Calculated properties

With PET-OMat-S+D3(BJ) (machine-learned potential), we obtain for 2H-WSe2 (P6_3/mmc) (under biaxial strain of -2.4% in the (0001) plane) an atomic volume of 19.3 Å³ per atom. As measured, unstrained WSe2 (P63/mmc) has a volume of 20.15 Å³/atom (diffraction).
Calculations on RuGe (F-43m) with r2SCAN yield an atomic volume of 20.1 Å³ per atom.